Simulation summary

1. Ag3Hg (Pm-3m, no. 221), Ga_Hg center, 1/8 substitution: HSE06 N(E) within ~0.4 eV of EF 0.225 states/eV per atom
2. ThOHCl (R-3m, no. 166), V_Cl⁰ center, relative to the pure elements, supercell of 32 atoms: LDA (remark: doubtful: it includes the strain energy of another functional's geometry) energy of formation 4.5 eV
3. spinel Sc2MnS4, V_Sc⁰ center, supercell size: 28 atoms: r²SCAN (remark: not the ground state) mean radial displacement of the defect's first coordination shell (positive outward) 0.108 angstrom, largest displacement of a host atom 0.149 angstrom
4. ordered In0.5Al0.5P (I-42d, no. 122), (110) face, 4.0 Å thick film: HSE06 ⟨dNN⟩ 2.343 angstrom, separation of the film's two opposite outermost atomic planes 2.629 angstrom, shortest interatomic distance 2.287 angstrom
5. Y2CoNiB2N2 (P-4m2), neutral Co-on-Ni antisite, 32-atom cell, from the pure elements: r²SCAN energy of formation 0.1 eV
6. zinc-blende beryllium selenide (F-43m, no. 216), Pt_Be center, 1/27 substitution: mBEEF (remark: doubtful: it includes the strain energy of another functional's geometry) substitution energy 3.6 eV
7. AgIn8 (I4/mmm): r²SCAN enthalpy of formation 0.0 eV atom⁻¹
8. orthorhombic zinc silicon nitride: HSE06 lattice parameter a 5.239 angstrom, unit-cell edge length b 6.264 angstrom, c lattice constant 5.019 angstrom; vs measured: a = 5.246, b = 6.28, c = 5.022 Å (powder XRD, on the paper's own axes)
9. La5IrGa2 (Pbam, no. 55): SOGGA (remark: doubtful: it includes the strain energy of another functional's geometry) enthalpy of formation -0.5 eV atom⁻¹
10. weissbergite (thallium antimony sulfide), P_S center (site 4 of 4), 1/16 substitution: BLYP (remark: doubtful: it includes the strain energy of another functional's geometry) substitution energy 2.0 eV
11. Mg5P8 (C2/m, no. 12), Ca_Mg center (site 3 of 3), 1/10 substitution: r²SCAN substitution energy -1.2 eV
12. CdSbO3 (R3): PBEsol (remark: doubtful) reciprocal of the direction-averaged inverse hole effective mass 2.238 m0
13. Ti3Ni4Ge2Si2 (C2/m, no. 12), H_i⁰ center, supercell size: 33 atoms: optB88-vdW calculated energy gap between occupied and unoccupied states 0.000 eV
14. SrAu2SnSe4 (I222, no. 23), (010) face, 7.9 Å thick film: PBEsol specific surface energy 0.3 J m⁻²
15. Au3F8 (P2_1/c, no. 14), O_F center (site 1 of 4), 3.12% O-doped: r2SCAN+D3(BJ) lattice parameter a 5.174 angstrom, unit-cell edge length b 10.60 angstrom, c lattice constant 7.650 angstrom, average of the 2 shortest interatomic distances from the doping site 1.922 angstrom, per-atom volume change ΔV/V0 -0.877 %
16. Sr2MgNiIn6 (P-3m1): PBEsol elastic stiffness constant C33 64.45 GPa, elastic stiffness constant C44 20.58 GPa, polycrystalline Poisson's ratio ν (Hill average) 0.293, longitudinal acoustic velocity (polycrystalline average) 3.493 km/s, S-wave velocity of the polycrystalline material 1.890 km/s, Debye characteristic temperature from elastic data 213.0 K
17. NbNiSn (P63/mmc), neutral Ni vacancy, 36-atom cell, from the pure elements: r2SCAN+rVV10 energy of formation 0.8 eV
18. Hf2Ti6C5 (Cm), Ta substituting for Hf (4-fold site), 1 in 4: HSE06 substitution energy -0.2 eV
19. Zr2TiIr2RhIn3 (Amm2, no. 38): HSE06 ΔE_mix vs. P-62m Zr3Ir2RhIn3 and P-62m Ti3Ir2RhIn3 13.70 meV/atom
20. Ba2AuO2I (R-3m, no. 166), (11-20) face, 8.7 Å thick film: BEEF-vdW calculated energy band gap 1.9 eV
21. argyrodite Li6PO5Cl, Cl_i⁰ center, supercell size: 52 atoms: HSE06 calculated largest gap near EF 6.028 eV, calculated energy gap between occupied and unoccupied states 1.067 eV, total magnetization of the cell 1 μ_B, largest local magnetic moment (spin contribution) 0.500 μ_B
22. CuMnBiSe3 (P2_1/m, no. 11): PBEsol (remark: not the ground state) atomic volume 21 Å3/atom
23. tetragonal thallium monosulfide (I4/mcm, no. 140), (101) face, 10.2 Å thick film: LDA calculated smallest direct gap 1.194 eV; vs measured: TlS (TlS II, α-NaFeO2 type, R-3m): optical gap 1.0 eV (298 K, high-pressure phase retained at ambient pressure, uncertainty 0.1 eV, optical absorption)
24. Ir4CuAl5 (P4/mmm), (110) surface, 8.4 Å film: r2SCAN+SOC (remark: doubtful: it includes the strain energy of another functional's geometry) specific surface energy 1.9 J m⁻²
25. HfTiSe2Te2 (Cm, no. 8), 2D sheet, 1L: r2SCAN+D3(BJ) workfunction 5.1 eV
26. WSn3S5Se3 (Cm), Bi substituting for S (site 1 of 3), 1 in 10: HSE06 N(E) within ~0.4 eV of EF 0.095 states/eV per atom
27. Zr6MnInBi (P-6, no. 174): HSE06 calculated energy band gap 0.0 eV
28. ordered Mg1.5Zn4.5Al (Immm, no. 71), (001) face, 11.7 Å thick film: HSE06 workfunction 3.9 eV
29. CaPt3P (Pm, no. 6), V_P⁰ center, supercell size: 30 atoms: PBEsol N(E) within ~0.4 eV of EF 0.347 states/eV per atom
30. YScPd2 (Immm, no. 71): PET-OMAD-S (machine-learned potential) atomic volume 19 Å3/atom
31. HfTiW14 (Cmmm), neutral Hf-on-W antisite (site 1 of 6), 32-atom cell, from the pure elements: HSE06 (remark: doubtful: it includes the strain energy of another functional's geometry) energy of formation 0.8 eV
32. ZrCuSn (P-6m2, no. 187), As_Sn center, 1/12 substitution: r2SCAN+SOC N(E) within ~0.4 eV of EF 0.423 states/eV per atom